First-principles data

Task: estimate the PBEsol result for C15 HfFe2 in Fd-3m.
Answer: EPC constant λ for minority-spin electrons 0.32 and electron–phonon transport coupling constant λtr for minority-spin carriers 0.32

Task: estimate the r2SCAN+rVV10 and r2SCAN result for Ca2PI in R-3m, #166.
Answer: average longitudinal optical (LO) phonon energy 31 meV

Q: What does r2SCAN+U give for Sr2YFe3O8 in P4/mmm?
A: The formation energy relative to the convex hull is 0.0 meV/atom and the ρ_calc is 5.31 g/cm^3.

Q: What does r2SCAN give for pyrochlore La2Ti2O7 in Fd-3m (remark: has imaginary modes)?
A: The most imaginary phonon frequency is -98 cm⁻¹ and the phonon cutoff frequency is 740 cm⁻¹.

Q: What does HSE06+SOC give for holes in YIn3S6 in P21/m?
A: The Seebeck coefficient at 600 K and a carrier concentration of 1e+18 cm⁻³ is 671 μV K⁻¹, the Seebeck coefficient at 600 K and a carrier concentration of 1e+19 cm⁻³ is 473 μV K⁻¹, the Seebeck coefficient at 600 K and a carrier concentration of 1e+20 cm⁻³ is 276 μV K⁻¹ and the Seebeck coefficient at 600 K and a carrier concentration of 1e+21 cm⁻³ is 82 μV K⁻¹.

Q: What does PBEsol+U give for ilmenite TiCoO3?
A: The optical dielectric constant is 6.60, the ε0 − ε∞ is 16.2, the refr. index is 2.57, the birefringence δ is 0.196, the below-gap reflectance is 0.193 and the electronic polarizability αe is 7.91 Å³ per formula unit.
When it is measured, the electronic permittivity is 4.08 (ilmenite, single crystal, along c, 300 K, far-infrared reflectivity fit).

Q: What does HSE06+SOC give for electrons in lanthanum silver zinc arsenide LaAgZnAs2 in P3m1, #156?
A: The (S²σ/τ)_max at T = 300 K is 18 ×10¹⁰ W/(m K² s), the (S²σ/τ)_max at T = 600 K is 55 ×10¹⁰ W/(m K² s) and the (S²σ/τ)_max at T = 900 K is 95 ×10¹⁰ W/(m K² s).

Q: What does r2SCAN give for the calcium magnesium fluoride CaMgF4 in C2/c, #15 (calculated at 600 K)?
A: The median phonon mean free path for heat conduction is 4.8 nm, the median vg of heat-carrying phonons is 3.3 km s⁻¹ and the median τph (heat carriers) is 1.3 ps.

Q: What does r2SCAN+U give for the manganese chromium oxide Mn3CrO6 in R-3, #148 (calculated at 600 K)?
A: The κL along a is 3.8 W m-1 K-1, the b-axis lattice thermal conductivity is 3.8 W m-1 K-1 and the κph ∥ c is 3.7 W m-1 K-1.

Task: estimate the r2SCAN result for C36 Zn2Nb in P63/mmc, #194.
Answer: resistivity at 300 K with current parallel to a 36 μΩ-cm and c-axis resistivity at 300 K 37 μΩ-cm

Task: estimate the HSE06+SOC result for electrons in aluminum oxide Al2O3 in Pbcn, #60.
Answer: Seebeck coefficient at 300 K and a carrier concentration of 1e+18 cm⁻³ -367 μV K⁻¹, Seebeck coefficient at 300 K and a carrier concentration of 1e+19 cm⁻³ -180 μV K⁻¹ and Seebeck coefficient at 300 K and a carrier concentration of 1e+20 cm⁻³ -52 μV K⁻¹

Task: estimate the r2SCAN+SOC result for holes in tantalum vanadium oxide TaVO5 in P4/n, #85.
Answer: (S²σ/τ)_max at T = 300 K 32 ×10¹⁰ W/(m K² s), (S²σ/τ)_max at T = 600 K 60 ×10¹⁰ W/(m K² s) and (S²σ/τ)_max at T = 900 K 76 ×10¹⁰ W/(m K² s)

Q: What does r2SCAN give for orthorhombic ZnGeN2 in Pna21?
A: The slope of the VB edge energy vs. temperature at T = 300 K in a fixed cell is 0.13 meV/K, the zero-point shift ΔE_VBM without lattice expansion is 109 meV and the VB edge energy shift ΔEv at 300 K excluding lattice expansion is 131 meV.

Task: estimate the r2SCAN result for Li7NbO6 in R3.
Answer: powder d_eff 0.95 pm/V, max. d_SHG (all polarizations parallel) 1.39 pm/V and Miller δ 0.070 pm/V

Task: estimate the r2SCAN+rVV10 result for the mercury zinc sulfide Hg3ZnS4 in P-43m, #215.
Answer: formation energy relative to the convex hull 42 meV/atom, energy of cohesion 2.41 eV/atom, ρ_calc 6.92 g/cm^3 and E_form (SOC) -0.393 eV/atom

Q: What does r2SCAN+SOC give for holes in Hg2As3Br in C2/c, #15 (remark: The undoped crystal's own electrons and holes change the coefficient by 10 μV/K or more up to 10¹⁸ per cm³ at 900 K, and the second set's often at heavier doping and lower temperature too. Those values hang on the gap, and on giving electrons and holes the same relaxation time. r2SCAN usually makes a gap too narrow. HSE06 gives these bands a gap of 1.45 eV)?
A: The Seebeck coefficient at 300 K and a carrier concentration of 1e+18 cm⁻³ is 542 μV K⁻¹, the Seebeck coefficient at 300 K and a carrier concentration of 1e+19 cm⁻³ is 345 μV K⁻¹, the Seebeck coefficient at 300 K and a carrier concentration of 1e+20 cm⁻³ is 165 μV K⁻¹ and the Seebeck coefficient at 300 K and a carrier concentration of 1e+21 cm⁻³ is 84 μV K⁻¹.

Q: What does r2SCAN and r2SCAN+rVV10 give for defect chalcopyrite CdAl2Se4 in I-4?
A: The highest polar LO phonon frequency is 400 cm⁻¹.

Task: estimate the r2SCAN result for the barium chromium nitride Ba3CrN3 in P63/m, #176.
Answer: root-mean-square displacement of Ba along one axis at 0 K 0.040 Å, root-mean-square displacement of Cr along one axis at 0 K 0.042 Å and root-mean-square displacement of N along one axis at 0 K 0.066 Å

Task: estimate the r2SCAN+SOC result for holes in sodium strontium niobium oxide NaSr3NbO6 in R-3c, #167.
Answer: Seebeck coefficient at 300 K and a carrier concentration of 1e+18 cm⁻³ 737 μV K⁻¹, Seebeck coefficient at 300 K and a carrier concentration of 1e+19 cm⁻³ 539 μV K⁻¹, Seebeck coefficient at 300 K and a carrier concentration of 1e+20 cm⁻³ 342 μV K⁻¹ and Seebeck coefficient at 300 K and a carrier concentration of 1e+21 cm⁻³ 151 μV K⁻¹

Task: estimate the r2SCAN+U and HSE06 result for NbMnLaCaO6 in Pc, #7.
Answer: C46 0.7 GPa

Task: estimate the r2SCAN result for beta-TaON in P21/c, #14.
Answer: mean CLTE (1000 K) 5.9 ppm/K and mean CLTE (1300 K) 6.0 ppm/K

Q: What does r2SCAN+SOC give for holes in GaBF4 in Pnma, #62 (remark: The holes are so heavy that they may hop rather than move in bands, which the calculation assumes)?
A: The Seebeck coefficient at 300 K and a carrier concentration of 1e+18 cm⁻³ is 777 μV K⁻¹, the Seebeck coefficient at 300 K and a carrier concentration of 1e+19 cm⁻³ is 578 μV K⁻¹, the Seebeck coefficient at 300 K and a carrier concentration of 1e+20 cm⁻³ is 380 μV K⁻¹ and the Seebeck coefficient at 300 K and a carrier concentration of 1e+21 cm⁻³ is 183 μV K⁻¹.

Q: What does r2SCAN+rVV10 and r2SCAN give for Th3Bi4 in I-43d?
A: The k²_max (thickness-shear mode) is 0.6 %, the maximum e31,f is 0.34 C/m2 and the maximum thin-film energy harvesting figure of merit is 0.35 GPa.

Q: What does r2SCAN+SOC give for electrons in LiBa4CuO10C2 in I-42m, #121?
A: The (S²σ/τ)_max at T = 300 K is 7.5 ×10¹⁰ W/(m K² s), the (S²σ/τ)_max at T = 600 K is 13 ×10¹⁰ W/(m K² s) and the (S²σ/τ)_max at T = 900 K is 17 ×10¹⁰ W/(m K² s).

Q: What does r2SCAN+rVV10 give for Ca2Sr2SbAsO in I4mm, #107 (calculated at 600 K)?
A: The phonon frequency below which 50% of the heat is carried is 52 cm⁻¹ and the phonon frequency below which 90% of the heat is carried is 222 cm⁻¹.

Task: estimate the r2SCAN result for monoclinic Ag2CO3.
Answer: lattice vibrational free energy at 50 K 81 meV/atom, lattice vibrational free energy at 100 K 77 meV/atom, lattice vibrational free energy at 200 K 60 meV/atom, lattice vibrational free energy at 298 K 36 meV/atom, lattice vibrational free energy at 600 K -71 meV/atom and lattice vibrational free energy at 1000 K -265 meV/atom

Q: What does r2SCAN give for the silver aluminum chromium sulfide AgAlCr4S8 in F-43m, #216 (calculated at 300 K)?
A: The lattice component of thermal conductivity (κl) is 7.8 W m-1 K-1, the phonon thermal conductivity of the isotopically pure crystal is 7.9 W m-1 K-1, the lattice thermal conductivity of a polycrystal with 100 nm grains is 3.6 W m-1 K-1, the lattice contribution to the thermal diffusivity is 4.0 mm²/s, the isochoric heat capacity per unit volume is 1.97 MJ/(m³ K) and the anharmonic linewidth/frequency (heat-capacity-weighted, %) is 0.68.

Task: estimate the r2SCAN+SOC result for holes in cesium silver niobium sulfide Cs2AgNbS4 in Fddd, #70.
Answer: Seebeck coefficient at 300 K and a carrier concentration of 1e+18 cm⁻³ 695 μV K⁻¹, Seebeck coefficient at 300 K and a carrier concentration of 1e+19 cm⁻³ 497 μV K⁻¹, Seebeck coefficient at 300 K and a carrier concentration of 1e+20 cm⁻³ 300 μV K⁻¹ and Seebeck coefficient at 300 K and a carrier concentration of 1e+21 cm⁻³ 107 μV K⁻¹

Task: estimate the r2SCAN result for the sodium aluminum arsenide Na3AlAs2 in Ibam, #72.
Answer: ν of the strongest IR band 266 cm⁻¹, IIR of the strongest band 540 km/mol, sum of infrared (IR) band intensities 1483 km/mol and highest polar LO phonon frequency 348 cm⁻¹

Q: What does HSE06 give for the aluminum titanium niobium oxide AlTiNbO6 in P42nm, #102?
A: The optical dielectric constant is 5.03, the refr. index is 2.24, the birefringence δ is 0.147, the below-gap reflectance is 0.147 and the electronic polarizability αe is 12.7 Å³ per formula unit.

Q: What does r2SCAN give for SrCoN3 in C2/m?
A: The lattice vibrational free energy at 50 K is 76 meV/atom, the lattice vibrational free energy at 100 K is 73 meV/atom, the lattice vibrational free energy at 200 K is 60 meV/atom, the lattice vibrational free energy at 298 K is 39 meV/atom, the lattice vibrational free energy at 600 K is -60 meV/atom and the lattice vibrational free energy at 1000 K is -244 meV/atom.

Task: estimate the r2SCAN+SOC result for electrons in SrHBr in P4/nmm, #129.
Answer: maximum S²σ/τ at 300 K for abs(S) ≥ 100 μV/K 3.2 ×10¹⁰ W/(m K² s), maximum S²σ/τ at 600 K for abs(S) ≥ 100 μV/K 9.1 ×10¹⁰ W/(m K² s) and maximum S²σ/τ at 900 K for abs(S) ≥ 100 μV/K 24 ×10¹⁰ W/(m K² s)